Crystal; Space group; Case; measured; Method; Result
Mg2SeS; Pna21; -; -; r2SCAN, harmonic; "min. optical phonon freq. at Γ (DFT-r2SCAN, neg. if imag.) 67 1/cm; largest vibrational wavenumber at the Brillouin-zone centre (r2SCAN, LO shift omitted) 347 1/cm; r2SCAN frequency of the softest cell-doubling mode (imaginary shown as negative) 50 1/cm; r2SCAN most negative phonon frequency (0 if no imaginary modes) 0 1/cm; phonon cutoff frequency from r2SCAN 401 1/cm; r²SCAN mean phonon frequency 219 1/cm"
monoclinic CdSnSbP; Cc; -; -; r2SCAN, harmonic; "min. optical phonon freq. at Γ (DFT-r2SCAN, neg. if imag.) 44 1/cm; largest vibrational wavenumber at the Brillouin-zone centre (r2SCAN, LO shift omitted) 316 1/cm; r2SCAN frequency of the softest cell-doubling mode (imaginary shown as negative) 37 1/cm; phonon cutoff frequency from r2SCAN 319 1/cm; r²SCAN mean phonon frequency 153 1/cm; upper-to-lower edge frequency ratio of the lowest phonon band gap (r2SCAN, 1 if no gap) 1.44"
cubic LiHf3H8; Pm-3m; element: H; -; r2SCAN, harmonic; "min. optical phonon freq. at Γ (DFT-r2SCAN, neg. if imag.) 137 1/cm; largest vibrational wavenumber at the Brillouin-zone centre (r2SCAN, LO shift omitted) 1429 1/cm; r2SCAN frequency of the softest cell-doubling mode (imaginary shown as negative) 79 1/cm; r2SCAN most negative phonon frequency (0 if no imaginary modes) 0 1/cm; phonon cutoff frequency from r2SCAN 1463 1/cm; r²SCAN mean phonon frequency 848 1/cm"
tetragonal Ag3SbO4; P41; element: Ag; -; r2SCAN, harmonic; "min. optical phonon freq. at Γ (DFT-r2SCAN, neg. if imag.) 11 1/cm; largest vibrational wavenumber at the Brillouin-zone centre (r2SCAN, LO shift omitted) 630 1/cm; r2SCAN frequency of the softest cell-doubling mode (imaginary shown as negative) 12 1/cm; r2SCAN most negative phonon frequency (0 if no imaginary modes) 0 1/cm; phonon cutoff frequency from r2SCAN 634 1/cm; r²SCAN mean phonon frequency 266 1/cm"
rhombohedral K2Cd(CO3)2; R-3m; -; -; r2SCAN, harmonic; "min. optical phonon freq. at Γ (DFT-r2SCAN, neg. if imag.) 70 1/cm; largest vibrational wavenumber at the Brillouin-zone centre (r2SCAN, LO shift omitted) 1414 1/cm; r2SCAN frequency of the softest cell-doubling mode (imaginary shown as negative) 45 1/cm; r2SCAN most negative phonon frequency (0 if no imaginary modes) 0 1/cm; phonon cutoff frequency from r2SCAN 1548 1/cm; r²SCAN mean phonon frequency 475 1/cm"
rhombohedral La2ON; R-3m; -; -; r2SCAN, harmonic; "min. optical phonon freq. at Γ (DFT-r2SCAN, neg. if imag.) 97 1/cm; largest vibrational wavenumber at the Brillouin-zone centre (r2SCAN, LO shift omitted) 376 1/cm; r2SCAN frequency of the softest cell-doubling mode (imaginary shown as negative) 68 1/cm; r2SCAN most negative phonon frequency (0 if no imaginary modes) 0 1/cm; phonon cutoff frequency from r2SCAN 378 1/cm; r²SCAN mean phonon frequency 207 1/cm"
MgAuIn; F-43m; -; -; r2SCAN, harmonic; "min. optical phonon freq. at Γ (DFT-r2SCAN, neg. if imag.) 128 1/cm; largest vibrational wavenumber at the Brillouin-zone centre (r2SCAN, LO shift omitted) 207 1/cm; r2SCAN frequency of the softest cell-doubling mode (imaginary shown as negative) 50 1/cm; r2SCAN most negative phonon frequency (0 if no imaginary modes) 0 1/cm; phonon cutoff frequency from r2SCAN 216 1/cm; r²SCAN mean phonon frequency 130 1/cm"
NaCl-type ScSe; -; at: L; -; r2SCAN, harmonic; "min. optical phonon freq. at Γ (DFT-r2SCAN, neg. if imag.) 237 1/cm; largest vibrational wavenumber at the Brillouin-zone centre (r2SCAN, LO shift omitted) 237 1/cm; r2SCAN frequency of the softest cell-doubling mode (imaginary shown as negative) 38 1/cm; r2SCAN most negative phonon frequency (0 if no imaginary modes) 0 1/cm; phonon cutoff frequency from r2SCAN 239 1/cm; r²SCAN mean phonon frequency 154 1/cm"
cubic Sc3CBi; Pm-3m; -; -; r2SCAN, harmonic; "min. optical phonon freq. at Γ (DFT-r2SCAN, neg. if imag.) 122 1/cm; largest vibrational wavenumber at the Brillouin-zone centre (r2SCAN, LO shift omitted) 478 1/cm; r2SCAN frequency of the softest cell-doubling mode (imaginary shown as negative) 30 1/cm; r2SCAN most negative phonon frequency (0 if no imaginary modes) 0 1/cm; phonon cutoff frequency from r2SCAN 515 1/cm; r²SCAN mean phonon frequency 227 1/cm"
YbGa2; P63/mmc; -; -; r2SCAN, harmonic; "min. optical phonon freq. at Γ (DFT-r2SCAN, neg. if imag.) 91 1/cm; largest vibrational wavenumber at the Brillouin-zone centre (r2SCAN, LO shift omitted) 213 1/cm; r2SCAN frequency of the softest cell-doubling mode (imaginary shown as negative) 54 1/cm; r2SCAN most negative phonon frequency (0 if no imaginary modes) 0 1/cm; phonon cutoff frequency from r2SCAN 217 1/cm; r²SCAN mean phonon frequency 128 1/cm"
monoclinic CoIn2Si2; C2/m; -; -; r2SCAN, harmonic; "min. optical phonon freq. at Γ (DFT-r2SCAN, neg. if imag.) 54 1/cm; largest vibrational wavenumber at the Brillouin-zone centre (r2SCAN, LO shift omitted) 375 1/cm; r2SCAN frequency of the softest cell-doubling mode (imaginary shown as negative) -42 1/cm; r2SCAN most negative phonon frequency (0 if no imaginary modes) -42 1/cm; phonon cutoff frequency from r2SCAN 392 1/cm"
orthorhombic YCoGa3Ge; Cmcm; element: Ga; -; r2SCAN, harmonic; "min. optical phonon freq. at Γ (DFT-r2SCAN, neg. if imag.) 74 1/cm; largest vibrational wavenumber at the Brillouin-zone centre (r2SCAN, LO shift omitted) 312 1/cm; r2SCAN frequency of the softest cell-doubling mode (imaginary shown as negative) 44 1/cm; r2SCAN most negative phonon frequency (0 if no imaginary modes) 0 1/cm; phonon cutoff frequency from r2SCAN 312 1/cm; r²SCAN mean phonon frequency 155 1/cm"
trigonal Y2N; P-3m1; -; -; r2SCAN+rVV10, harmonic; "min. optical phonon freq. at Γ (DFT-r2SCAN, neg. if imag.) 132 1/cm; largest vibrational wavenumber at the Brillouin-zone centre (r2SCAN, LO shift omitted) 371 1/cm; r2SCAN frequency of the softest cell-doubling mode (imaginary shown as negative) -15 1/cm; largest imaginary phonon frequency from dispersion-corrected r2SCAN (given as negative, 0 if none) -15 1/cm; phonon cutoff frequency from r2SCAN 398 1/cm"
Cu2HgGeSeS3; Cm; -; -; r2SCAN, harmonic; "min. optical phonon freq. at Γ (DFT-r2SCAN, neg. if imag.) 39 1/cm; largest vibrational wavenumber at the Brillouin-zone centre (r2SCAN, LO shift omitted) 361 1/cm; r2SCAN frequency of the softest cell-doubling mode (imaginary shown as negative) 32 1/cm; r2SCAN most negative phonon frequency (0 if no imaginary modes) 0 1/cm; phonon cutoff frequency from r2SCAN 372 1/cm; r²SCAN mean phonon frequency 177 1/cm"
orthorhombic BaCu2Te2; Pnma; -; -; r2SCAN, harmonic; "min. optical phonon freq. at Γ (DFT-r2SCAN, neg. if imag.) 19 1/cm; largest vibrational wavenumber at the Brillouin-zone centre (r2SCAN, LO shift omitted) 165 1/cm; r2SCAN frequency of the softest cell-doubling mode (imaginary shown as negative) 17 1/cm; r2SCAN most negative phonon frequency (0 if no imaginary modes) 0 1/cm; phonon cutoff frequency from r2SCAN 167 1/cm; r²SCAN mean phonon frequency 98 1/cm"
orthorhombic LaNi2Al3; Cmcm; element: Ni; -; r2SCAN, harmonic; "min. optical phonon freq. at Γ (DFT-r2SCAN, neg. if imag.) 94 1/cm; largest vibrational wavenumber at the Brillouin-zone centre (r2SCAN, LO shift omitted) 420 1/cm; r2SCAN frequency of the softest cell-doubling mode (imaginary shown as negative) 67 1/cm; r2SCAN most negative phonon frequency (0 if no imaginary modes) 0 1/cm; phonon cutoff frequency from r2SCAN 420 1/cm; r²SCAN mean phonon frequency 224 1/cm"
zinc-blende AlAs; F-43m; element: Al; highest zone-centre phonon = 363 cm⁻¹ (zinc blende, Raman); r2SCAN+rVV10, harmonic; "min. optical phonon freq. at Γ (DFT-r2SCAN, neg. if imag.) 360 1/cm; largest vibrational wavenumber at the Brillouin-zone centre (r2SCAN, LO shift omitted) 360 1/cm; r2SCAN frequency of the softest cell-doubling mode (imaginary shown as negative) 77 1/cm; r2SCAN most negative phonon frequency (0 if no imaginary modes) 0 1/cm; phonon cutoff frequency from r2SCAN 401 1/cm; r²SCAN mean phonon frequency 241 1/cm"
tetragonal PtSnO4; I41md; -; -; r2SCAN, harmonic; "min. optical phonon freq. at Γ (DFT-r2SCAN, neg. if imag.) 48 1/cm; largest vibrational wavenumber at the Brillouin-zone centre (r2SCAN, LO shift omitted) 787 1/cm; r2SCAN frequency of the softest cell-doubling mode (imaginary shown as negative) 79 1/cm; r2SCAN most negative phonon frequency (0 if no imaginary modes) 0 1/cm; phonon cutoff frequency from r2SCAN 788 1/cm; r²SCAN mean phonon frequency 399 1/cm"
Nb2NiSi2; Immm; -; -; r2SCAN, harmonic; "min. optical phonon freq. at Γ (DFT-r2SCAN, neg. if imag.) 124 1/cm; largest vibrational wavenumber at the Brillouin-zone centre (r2SCAN, LO shift omitted) 486 1/cm; r2SCAN frequency of the softest cell-doubling mode (imaginary shown as negative) 128 1/cm; r2SCAN most negative phonon frequency (0 if no imaginary modes) 0 1/cm; phonon cutoff frequency from r2SCAN 494 1/cm; r²SCAN mean phonon frequency 269 1/cm"
hexagonal CaZn5; P6/mmm; -; -; r2SCAN, harmonic; "min. optical phonon freq. at Γ (DFT-r2SCAN, neg. if imag.) 87 1/cm; largest vibrational wavenumber at the Brillouin-zone centre (r2SCAN, LO shift omitted) 235 1/cm; r2SCAN frequency of the softest cell-doubling mode (imaginary shown as negative) 51 1/cm; r2SCAN most negative phonon frequency (0 if no imaginary modes) 0 1/cm; phonon cutoff frequency from r2SCAN 254 1/cm; r²SCAN mean phonon frequency 138 1/cm"
La2Au3In5; Cmc21; -; -; r2SCAN, harmonic; "min. optical phonon freq. at Γ (DFT-r2SCAN, neg. if imag.) 32 1/cm; largest vibrational wavenumber at the Brillouin-zone centre (r2SCAN, LO shift omitted) 156 1/cm; r2SCAN frequency of the softest cell-doubling mode (imaginary shown as negative) 18 1/cm; r2SCAN most negative phonon frequency (0 if no imaginary modes) 0 1/cm; phonon cutoff frequency from r2SCAN 166 1/cm; r²SCAN mean phonon frequency 94 1/cm"
tetragonal Tm2TeO6; P42/mnm; -; -; r2SCAN, harmonic; "min. optical phonon freq. at Γ (DFT-r2SCAN, neg. if imag.) 63 1/cm; largest vibrational wavenumber at the Brillouin-zone centre (r2SCAN, LO shift omitted) 769 1/cm; r2SCAN frequency of the softest cell-doubling mode (imaginary shown as negative) 19 1/cm; r2SCAN most negative phonon frequency (0 if no imaginary modes) 0 1/cm; phonon cutoff frequency from r2SCAN 769 1/cm; r²SCAN mean phonon frequency 360 1/cm"
monoclinic Ca4SmO(BO3)3; Cm; -; -; r2SCAN, harmonic; "min. optical phonon freq. at Γ (DFT-r2SCAN, neg. if imag.) 26 1/cm; largest vibrational wavenumber at the Brillouin-zone centre (r2SCAN, LO shift omitted) 1350 1/cm; r2SCAN frequency of the softest cell-doubling mode (imaginary shown as negative) 32 1/cm; r2SCAN most negative phonon frequency (0 if no imaginary modes) -26 1/cm; phonon cutoff frequency from r2SCAN 1361 1/cm"
Ba2Mg3F10; C2/m; -; -; r2SCAN, harmonic; "min. optical phonon freq. at Γ (DFT-r2SCAN, neg. if imag.) 52 1/cm; largest vibrational wavenumber at the Brillouin-zone centre (r2SCAN, LO shift omitted) 537 1/cm; r2SCAN frequency of the softest cell-doubling mode (imaginary shown as negative) 32 1/cm; r2SCAN most negative phonon frequency (0 if no imaginary modes) 0 1/cm; phonon cutoff frequency from r2SCAN 571 1/cm; r²SCAN mean phonon frequency 270 1/cm"
tetragonal In2SnO5; I41/amd; -; -; r2SCAN, harmonic; "min. optical phonon freq. at Γ (DFT-r2SCAN, neg. if imag.) 59 1/cm; largest vibrational wavenumber at the Brillouin-zone centre (r2SCAN, LO shift omitted) 808 1/cm; r2SCAN frequency of the softest cell-doubling mode (imaginary shown as negative) 35 1/cm; r2SCAN most negative phonon frequency (0 if no imaginary modes) 0 1/cm; phonon cutoff frequency from r2SCAN 815 1/cm; r²SCAN mean phonon frequency 328 1/cm"
tetragonal Ho4As3S; I4/mmm; -; -; r2SCAN, harmonic; "min. optical phonon freq. at Γ (DFT-r2SCAN, neg. if imag.) 80 1/cm; largest vibrational wavenumber at the Brillouin-zone centre (r2SCAN, LO shift omitted) 245 1/cm; r2SCAN frequency of the softest cell-doubling mode (imaginary shown as negative) 58 1/cm; r2SCAN most negative phonon frequency (0 if no imaginary modes) 0 1/cm; phonon cutoff frequency from r2SCAN 248 1/cm; r²SCAN mean phonon frequency 148 1/cm"
BaZnSbF; P4/nmm; -; -; r2SCAN+rVV10, harmonic; "min. optical phonon freq. at Γ (DFT-r2SCAN, neg. if imag.) 31 1/cm; largest vibrational wavenumber at the Brillouin-zone centre (r2SCAN, LO shift omitted) 251 1/cm; r2SCAN frequency of the softest cell-doubling mode (imaginary shown as negative) -19 1/cm; r2SCAN most negative phonon frequency (0 if no imaginary modes) -19 1/cm; phonon cutoff frequency from r2SCAN 275 1/cm"
inverse perovskite Ti3InC; -; -; -; r2SCAN, harmonic; "min. optical phonon freq. at Γ (DFT-r2SCAN, neg. if imag.) 171 1/cm; largest vibrational wavenumber at the Brillouin-zone centre (r2SCAN, LO shift omitted) 640 1/cm; r2SCAN frequency of the softest cell-doubling mode (imaginary shown as negative) 93 1/cm; r2SCAN most negative phonon frequency (0 if no imaginary modes) 0 1/cm; phonon cutoff frequency from r2SCAN 640 1/cm; r²SCAN mean phonon frequency 280 1/cm"
BeZnSi2As4; I-4; -; -; r2SCAN, harmonic; "min. optical phonon freq. at Γ (DFT-r2SCAN, neg. if imag.) 102 1/cm; largest vibrational wavenumber at the Brillouin-zone centre (r2SCAN, LO shift omitted) 509 1/cm; r2SCAN frequency of the softest cell-doubling mode (imaginary shown as negative) 73 1/cm; r2SCAN most negative phonon frequency (0 if no imaginary modes) 0 1/cm; phonon cutoff frequency from r2SCAN 516 1/cm; r²SCAN mean phonon frequency 257 1/cm"
tetragonal Ag2MgGeO4; I-4; -; -; r2SCAN, harmonic; "min. optical phonon freq. at Γ (DFT-r2SCAN, neg. if imag.) 45 1/cm; largest vibrational wavenumber at the Brillouin-zone centre (r2SCAN, LO shift omitted) 771 1/cm; r2SCAN frequency of the softest cell-doubling mode (imaginary shown as negative) 20 1/cm; r2SCAN most negative phonon frequency (0 if no imaginary modes) 0 1/cm; phonon cutoff frequency from r2SCAN 786 1/cm; r²SCAN mean phonon frequency 318 1/cm"
CaTeO3; P21; -; -; r2SCAN, harmonic; "min. optical phonon freq. at Γ (DFT-r2SCAN, neg. if imag.) 48 1/cm; largest vibrational wavenumber at the Brillouin-zone centre (r2SCAN, LO shift omitted) 803 1/cm; r2SCAN frequency of the softest cell-doubling mode (imaginary shown as negative) 23 1/cm; r2SCAN most negative phonon frequency (0 if no imaginary modes) 0 1/cm; phonon cutoff frequency from r2SCAN 806 1/cm; r²SCAN mean phonon frequency 320 1/cm"
V2AlB6; P6/mmm; -; -; r2SCAN, harmonic; "min. optical phonon freq. at Γ (DFT-r2SCAN, neg. if imag.) 279 1/cm; largest vibrational wavenumber at the Brillouin-zone centre (r2SCAN, LO shift omitted) 964 1/cm; r2SCAN frequency of the softest cell-doubling mode (imaginary shown as negative) 195 1/cm; r2SCAN most negative phonon frequency (0 if no imaginary modes) 0 1/cm; phonon cutoff frequency from r2SCAN 964 1/cm; r²SCAN mean phonon frequency 542 1/cm"